Simulation summary

Calculations on wurtzite ZnTe (No. 186) with PBEsol yield a mean phonon thermal conductivity κ_ph at a temperature of 300 K of 18.21 W/(m K), an in-plane (⊥ c) lattice thermal conductivity at 300 K of 17.95 W/(m K) and a mean phonon thermal conductivity κ_ph at 300 K, excluding phonon-isotope scattering of 18.88 W/(m K). Experiment gives ZnTe (F-43m) a thermal conductivity of 18 W/(m K) (300 K). Experiment gives ZnTe (cubic, F-43m) a thermal conductivity of 0.18 W/(cm K), or 18 W/(m K) (300 K).
With PBEsol, we obtain for CsK2BiF6 (R3) an elastic stiffness coefficient c33 of 24.54 GPa, an elastic stiffness coefficient c44 of 9.54 GPa, a VRH Poisson's ratio of 0.341, a longitudinal acoustic velocity (polycrystalline average) of 2.991 km/s, a polycrystalline transverse sound velocity of 1.471 km/s and a θ_D from elastic constants of 176.0 K.
Calculations on MgYAg2 (No. 225) with PET-OMAD-S (machine-learned potential) yield a B_0 of 70 GPa.
With optB88-vdW, we obtain for Ni3In2Bi (No. 187) a heat of formation of 0.0 eV atom⁻¹.
With HSE03, we obtain for ScInO2 (No. 194) a computed energy gap of 0.3 eV.
With r²SCAN+D3(BJ), we obtain for TaB2F8 (No. 12) a wavenumber of the lowest-lying optical phonon at the Brillouin zone centre (negative if imaginary) of 63.61 cm⁻¹.
With MS0, we obtain for GaAl2BP4 (Amm2) a volume of 18 Å³ per atom.
With Stillinger-Weber (force field), we obtain for Cd4ZnSeTe4 (No. 119) a volume of 31 Å³ per atom.
With PBEsol, we obtain for Ag2Te2Se (No. 12) (+2.4% shear strain between [100] and [010]) an average nearest-neighbor distance of 2.751 Å, a shortest Se–neighbor distance in the first coordination shell of 2.772 Å and a d_max from Se to its first coordination shell of 2.782 Å.
Calculations on Cd2Zn3S4Se (R3m) with BLYP+D3(BJ) yield a computed minimum vertical band gap of 1.468 eV.
Calculations on IrCoCuAl (F-43m) with HISS yield a B_0 of 185 GPa.
Calculations on SrY2O4 (No. 227) with PBEsol yield an elastic stiffness coefficient c44 of 56.54 GPa, a VRH Poisson's ratio of 0.342, a longitudinal acoustic velocity (polycrystalline average) of 5.991 km/s, a polycrystalline transverse sound velocity of 2.934 km/s and a θ_D from elastic constants of 386.4 K. In experiments on SrY2O4 (Pnma), the longitudinal speed of sound is 6.175 km/s (polycrystal, 99% dense, ultrasonic pulse-echo), the transverse speed of sound is 3.479 km/s (polycrystal, 99% dense, ultrasonic pulse-echo) and the Debye temperature is 471 K (ceramic, from elastic constants, ultrasonic pulse-echo).